- AuBa (R-3m, rhombohedral): BEEF-vdW bare in-plane plasma frequency ωp,ab 2.706 eV, orientation-averaged ρλ product 38.12 10⁻¹⁶ Ω m², in-plane ρ0 × λ (⊥ c) 37.90 10⁻¹⁶ Ω m², out-of-plane (c-axis) ρλ product 38.57 10⁻¹⁶ Ω m²
- Ca3PbS8Sr3 (R-3m, rhombohedral): DFT-PBEsol Voigt–Reuss–Hill shear modulus 29.56 GPa, Hill-averaged Young's modulus 73.65 GPa, elastic tensor component C11 84.33 GPa, elastic tensor component C12 26.95 GPa, elastic tensor component C13 32.28 GPa
- AlH2Na (Cmcm, orthorhombic): DFT-HSE06 calculated bandgap energy 1.31 eV
- AsCdSbSr2 (Cmc21, orthorhombic), (010) in-plane biaxial strain of +1%: DFT-HSE06 (remark: without LO-TO splitting) highest Γ-point phonon frequency 163 cm-1
- Pd2RhAl3 (P-3m1): TM average DOS within approximately ±0.4 eV of the Fermi level 0.451 states/eV per atom, enthalpy of mixing ΔH_mix from the Pm-3m end members RhAl and PdAl 36.72 meV atom⁻¹
- tetragonal KN3 (I4/mcm, tetragonal), under uniaxial strain of -3% in the [100] direction, other dimensions fixed: DFT-r2SCAN lowest optical phonon frequency at Γ (imaginary shown as negative) 104.5 cm-1, ε∞ (isotropic average) 2.522, long-wavelength index of refraction (isotropic average) 1.588; vs experiment: unstrained KN3 (I4/mcm): electronic permittivity = 2.3
- Bi2MgTe4 (R-3m, rhombohedral), +3.6% shear deformation between [0001] and [1-100]: HSE06+D3(BJ) calculated Eg^dir 0.962 eV, E_strained − E_unstrained 4.404 meV atom⁻¹, stress in shear 1.322 GPa
- Ga2LaNiRh (I-4m2, tetragonal), lattice parameters set to SrRhNiGa2 values: DFT-PBEsol electron-phonon resistivity at 300 K 36.1 uOhm cm
- BaLi2Na2P2 (R-3m, rhombohedral): DFT-PBEsol mean atomic volume 21.8 Å³/atom
- Ag2KPTe4 (I-42m, tetragonal): DFT-r2SCAN (remark: doubtful: the gap is so narrow that the bands may be inverted) conduction-band effective mass 0.59 m₀
- 1T-NbTe2: r²SCAN+D3(BJ) lowest optical phonon frequency at Γ (imaginary shown as negative) 111.8 cm-1
- Nb5Fe (P4/mmm), +1.6% biaxial strain in the (001) plane: DFT-HSE06 mean atomic volume 17.3 Å³/atom
- BCCs (P-6m2, hexagonal): PET-OMat-S (machine-learned potential) mean atomic volume 15.4 Å³/atom
- Cl2LiO4Sb3 (Amm2, orthorhombic): DFT-r2SCAN (remark: without LO-TO splitting) highest Γ-point phonon frequency 580 cm-1
- MoPtS2Se2 (P-6m2, hexagonal): rVV10 average DOS within approximately ±0.2 eV of the Fermi level 0.528 states/eV per atom
- Pt3Mg (Cmmm): DFT-HSE06 calculated bandgap energy 0.00 eV
- LiNaS2 (P-6m2, hexagonal): DFT-r2SCAN calculated Eg^dir 1.739 eV
- SnO2 (C2/m): PET-OMat-S (machine-learned potential) mean atomic volume 14.6 Å³/atom; vs experiment: SnO2 (P42/mnm): volume = 11.92 Å³/atom (diffraction)
- MnNiO6Pd (P312, trigonal): rVV10 (remark: without LO-TO splitting) highest Γ-point phonon frequency 568 cm-1
- MgCdPt2In2 (P-4m2), -1% biaxial strain in the (001) plane: DFT-r2SCAN lowest optical phonon frequency at Γ (imaginary shown as negative) 76.08 cm-1
- Br2GaI (P-1, triclinic), 2 GPa: HSE06+D3(BJ) mean atomic volume 29.8 Å³/atom
- S2Sc2Te (P-3m1, trigonal): DFT (LDA) mean atomic volume 21.4 Å³/atom
- PbS4Zn3 (I-42m, tetragonal): DFT (LDA) (remark: doubtful: it includes the strain energy of another functional's geometry) formation energy per atom -0.67 eV/atom
- CoZr5 (P4/mmm, tetragonal), lattice parameters set to Ti5Co values: DFT-PBEsol (remark: without LO-TO splitting) highest Γ-point phonon frequency 305 cm-1